DFT results

Crystal, Space group, Case, Theory, Result, lab value
hexagonal Y2Ge3O9, P63/mcm, -, HSE06 hybrid DFT, cell volume per atom 14.5 Å³ per atom, -
rhombohedral MgZr3Ni8, R3m, "(01-18) surface, spin polarization neglected", r2SCAN meta-GGA, surface energy σ 2.17 J/m², -
1T-CrSe2, -, -, rev-vdW-DF2, calculated density 5.85 g/cm3; E_hull (compound itself excluded from the hull) 29 meV atom⁻¹; D(EF) 0.57 per eV per atom, -
monoclinic TiAl31Bi16Sb16, C2, -, r2SCAN+rVV10, cell volume per atom 30.6 Å³ per atom, -
monoclinic Sr3La4O9, Cc, -, r2SCAN meta-GGA, cell volume per atom 16.3 Å³ per atom, -
hexagonal Fe6Al2B, P-62m, -, r2SCAN meta-GGA, "maximum local magnetic moment 2.62 μ_B; magnetization 1.63 T; modulus of the electron spin polarization P(EF) 67 %; lowest energy among non-FM spin configurations, referenced to FM 44 meV per magnetic atom", -
cubic Zr3Al2N, P4132, "neutral N-site vacancy, N-rich growth conditions", r2SCAN meta-GGA, energy of formation 4.22 eV, -
chalcopyrite BeSnAs2, -, -, DD-r2SCANH with spin-orbit coupling, excess of the smallest direct bandgap over the fundamental bandgap at the DD-r2SCANH level 0.20 eV, -
rock salt ZrP, -, (100) surface, RPBE, DFT-RPBE adsorption energy E_ads of N 0.43 eV, -
tetragonal NiMn31N32, I4/mmm, -, r2SCAN meta-GGA, heat of formation -0.56 eV per atom, -
Cs2SnSb2S6, P-3, -, "the study of doping limits (r2SCAN, against HSE06's band edges)", n-type dopability limit below the conduction-band minimum (CBM) 0.018 eV, -
triclinic ordered Sb2Se2.25S0.75, P-1, Pt incorporated on the Sb sublattice, "r2SCAN+rVV10, against HSE06's band edges", "defect donor level below the conduction band edge 1.00 eV; acceptor level position above Ev 0.49 eV; trap depth of the deepest defect level, relative to the nearest band edge 0.49 eV; peak emission energy Eem of the defect 0.65 eV; classical carrier capture barrier ΔEb 0.31 eV", -
orthorhombic CaSc4O6, Cmcm, -, r2SCAN+rVV10, bulk modulus B0 167 GPa, -
orthorhombic VW, Cmmm, (112) surface, r2SCAN meta-GGA, work function Φ 4.31 eV, -
orthorhombic MgZn2O3, Immm, -, HSE06 hybrid DFT, theoretical electronic band gap 3.55 eV, "MgZn2O3 (alloy, P63mc): band gap = 3.99 eV (film, optical transmission)"
monoclinic NaCu11(PO4)4, Cm, -, r2SCANh, cell volume per atom 11.7 Å³ per atom, -